Calculations on CrAl₁₂ [Im3̄] with HSE06 yield a density of states within about 0.4 eV of the Fermi level of 0.300 states/eV per atom.

Calculations on Fe₂NiAl₃ [P4/mmm] with rSCAN (remark: doubtful: it includes the strain energy of another functional's geometry) yield an energy of formation of -0.34 eV/atom.

With PBEsol, we obtain for SC16 GaAs [Pa-3] (-4.5% uniaxial strain along [111]) a volume of 20.3 Å³/atom. Experimentally, unstrained GaAs (F-43m) has a volume of 22.59 Å³/atom (diffraction).

Calculations on W5SiN6 [P3m1] with r2SCAN yield a volume of 11.2 Å³/atom.

With LDA, we obtain for PbHgSe₂ [C2/m] (remark: doubtful: it includes the strain energy of another functional's geometry) an energy of formation of -0.38 eV/atom.

With HSE06, we obtain for Sm₃S₄ [I4̄3d] (on the lattice of La3S4) a net moment of 2.29 μB/atom.

With r²SCAN+D3(BJ)-ATM+SOC, we obtain for C₁₂H₂₄N₂Se₂ [P1̄] a mean electron mass of 3.27 m_e.

Calculations on Sn₅Se₆ [R3̄m] with SCAN yield a density of states within about 0.4 eV of the Fermi level of 0.395 states/eV per atom.

Calculations on Au6PbBi [Pmm2] with r2SCAN (remark: without LO-TO splitting) yield a top optical phonon of 134 cm-1.

With MVS, we obtain for Hf₆TlGaN [F4̄3m] a calculated band gap of 0.00 eV.

With RPA@r²SCAN, we obtain for fluorite-type SiO₂ an energy of formation of -1.76 eV/atom. In the lab, SiO2 (phase not stated) shows a formation enthalpy of -910.9 kJ/mol (298 K).

With r2SCAN, we obtain for NiGeOS [P4/nmm] a calculated band gap of 0.00 eV.

With HSE12, we obtain for KSrSb [P63/mmc] (remark: doubtful) a mean electron mass of 0.18 m_e.

Calculations on chalcopyrite CuAlS₂ (-1% biaxial strain in the (001) plane) with HSE06 yield a lattice constant a of 5.278 Å, a lattice constant c of 10.55 Å, a density of 3.494 g/cm³, a mean distance to the nearest neighbour of 2.269 Å, a shortest distance from Cu to its first shell of neighbours of 2.318 Å and a longest distance from Cu to its first shell of neighbours of 2.318 Å. Experiment gives unstrained CuAlS2 (chalcopyrite, I-42d) a = 5.336, c = 10.444 Å and a density of 3.47 g/cm³.

With PBEsol, we obtain for Ba₂CuPd₃Zn₄ [C222] (+1% uniaxial strain along [100]) a volume of 20.1 Å³/atom.

Calculations on C₄H₅BrClN₃ [P1̄] with rVV10 yield a calculated band gap of 2.20 eV.

Calculations on ordered In₀.₂Ga₀.₈Sb [Imm2] with OFR2 yield a calculated band gap of 0.00 eV.

With r2SCAN, we obtain for LaYScGaC [Pmmm] a longest distance from Sc to its first shell of neighbours of 2.270 Å.

Calculations on B5AlP5As [P3m1] with M06-SX yield a calculated band gap of 0.41 eV.

With PET-OMat-S (machine-learned potential), we obtain for Fe₂CoNiB₄ [Cm] a volume of 7.9 Å³/atom.

With r2SCAN, we obtain for KAlO2 [Pbca] (-1.6% biaxial strain in the (001) plane) a static permittivity of 7.2.

Calculations on CrPd₂Ag [P4/mmm] (at 8 GPa) with rVV10 yield a density of states within about 0.2 eV of the Fermi level of 0.769 states/eV per atom, a mean Fermi velocity of 3.263 10⁵ m/s, a spin polarisation near the Fermi level of 70.99 %, a largest spin moment on one atom of 3.266 μB, a magnetocrystalline anisotropy (positive for an easy axis) of 0.017 meV/atom and a magnetocrystalline anisotropy per volume (positive for an easy axis) of 0.182 MJ/m³.

With PBEsol, we obtain for Ru₉Pt [P6̄m2] a volume of 13.5 Å³/atom.

With PET-OMAD-S (machine-learned potential), we obtain for Ta5V2 [I4/mmm] (remark: without LO-TO splitting) a top optical phonon of 237 cm-1.

Calculations on SrAu2Se2 [C2/c] with PBEsol yield a mean distance from the Au site to its 9 nearest neighbours of 3.121 Å.

With HSE06, we obtain for MnTiF₆ [P1̄] (-2% biaxial strain in the (010) plane) a largest spin moment on one atom of 4.415 μB.

With HSE06, we obtain for Au₂In [P6₃/mmc] a calculated band gap of 0.00 eV.

Calculations on WCo₂ [C2/m] (at 12 GPa) with r2SCAN yield a volume of 11.4 Å³/atom.

With rVV10, we obtain for C₄H₅BrN₂O [P1̄] a lowest optical phonon at the zone centre (negative if imaginary) of 35.36 cm⁻¹.

Calculations on Ga₂Si₂O₇ [C2/m] (-1.2% uniaxial strain along [001]) with PBEsol yield a volume of 10.4 Å³/atom.

With r2SCAN, we obtain for NiPtSi2 [Pmc21] an energy of formation of -0.58 eV/atom.

With SCAN+rVV10, we obtain for Ni2CoCuSn4 [P-3m1] (remark: doubtful: it includes the strain energy of another functional's geometry) an energy of formation of -0.11 eV/atom.